DFT results

* SbNbS4 (space group P-6m2), W_Nb, doped with 8.33% tungsten: PBE+D3(BJ) electronic density of states near the Fermi level (within about 0.4 eV) 0.514 states/eV per atom
* hexagonal GaS: PBE+D3(BJ) orientationally averaged effective hole mass (harmonic average) 0.406 m_e
* Si4Ge3C (space group R3m), Sb substituting for Si (site 2 of 2), under +3% of biaxial strain in the (111) plane, 1 in 16: GGA-PBE (remark: doubtful: it includes the strain energy of another functional's geometry) substitution energy E_sub 0.92 eV
* MgZnSi2O6 (space group R3), vanadium on the Si site (site 1 of 2), 1-in-8 replacement: PBEsol+U net spin magnetisation per cell 0.999 Bohr magnetons, maximum local spin moment 0.995 Bohr magnetons
* wurtzite SiGe (space group P63mc), (10-10)-oriented surface, film thickness: 13.6 Å, termination: H: PET-OMat-S (machine-learned potential) surface formation energy with respect to the bulk and H2 molecules 0.145 J m-2
* GaAlO3 (space group R3c): GGA-PBE lattice parameter along the a axis 4.937 Å, cell length c 13.34 Å
* GaCl2 (space group Pnna), (001)-oriented surface, 9.5 Å slab: GGA-PBEsol EA 3.25 eV
* Ga2TeSe (space group P3m1): PBE+D3(BJ) minimum optical phonon frequency ω_min at the Γ point (imaginary modes negative) 20.93 cm⁻¹
* LiSbTe2 (space group P-3m1): GGA-PBEsol lattice parameter along the a axis 4.265 Å, cell length c 6.969 Å, mass per unit volume 5.807 g cm⁻³, nearest-neighbor distance averaged over all atoms 2.992 Å, closest atom–atom distance 2.967 Å
* NaCl-type CsCl, (110)-oriented surface, 22.5 Å slab: HSE06+D3(BJ) IP 6.41 eV [measured: CsCl (Pm-3m): ionisation energy = 7.71 eV (photoelectric threshold)]
* Zr2CS MAX phase: GGA-PBEsol lattice parameter along the a axis 3.388 Å, cell length c 12.11 Å [measured: a = 3.411, c = 12.147 Å (211 MAX phase, hexagonal, ceramic, XRD Rietveld refinement)]
* LiGe2N3 (space group Cmc21), In substituting for Ge, 1 in 12: GGA-PBEsol net spin magnetisation per cell 1 Bohr magnetons, maximum local spin moment 0.292 Bohr magnetons
* Ag2GeS3 (space group Cmc21), (100)-oriented surface, 5.8 Å slab: GGA-PBEsol nearest-neighbor distance averaged over all atoms 2.286 Å, slab thickness d between the centres of the outermost atoms 3.860 Å, closest atom–atom distance 2.193 Å
* alpha-Ga2O3: PBE+D3(BJ) (remark: doubtful: it includes the strain energy of another functional's geometry) E_f -1.85 eV atom⁻¹ [measured: Ga2O3 (C2/m): formation enthalpy = -1080 kJ/mol (298 K)]
* PtNiSi2 (space group Pmc21), (010)-oriented surface, 17.6 Å slab: r2SCAN meta-GGA (remark: doubtful: it includes the strain energy of another functional's geometry) specific surface energy 2.20 J m-2
* TiNbC2 (space group R-3m), (10-10) surface, 3.6 Å film: PET-OMAD-S (machine-learned potential) specific surface energy 3.06 J m-2
* ZrPtGe (space group F-43m): GGA-PBEsol average volume per atom 19.2 A^3/atom [measured: ZrPtGe (Pnma): volume = 16.91 Å³/atom (295 K, diffraction)]
* LaEuVPO8 (space group I-4m2): GGA-PBEsol E_f -2.96 eV atom⁻¹
* antifluorite Be2B (space group Fm-3m), (111)-oriented surface, 13.2 Å slab: GGA-PBE specific surface energy 1.90 J m-2
* 2H-AlP, (10-10)-oriented surface, 16.8 Å slab: PBE0@PBE IP 6.49 eV
* KAgTe (space group P4/nmm), (100) surface, 11.8 Å film: GGA-PBEsol nearest-neighbor distance averaged over all atoms 2.964 Å, slab thickness d between the centres of the outermost atoms 9.765 Å, closest atom–atom distance 2.741 Å
* HfZrSi2O8 (space group I-4m2), Bi_Si (site 1 of 2), 1-in-6 replacement: GGA-PBE lattice parameter along the a axis 6.688 Å, cell length c 6.193 Å, doped-site bond distance d_avg, averaged over the 4 nearest neighbours 2.069 Å, change in cell volume per atom 3.706 %
* CuSeO4 (space group Cmcm): PBE+D3(BJ) net magnetization 0.17 μB/atom
* FeOCl-type ZrNBr, V_Br^0, 24-atom cell, chemical potentials of the pure elements: r2SCAN+D3(BJ) defect formation enthalpy ΔHf 4.23 eV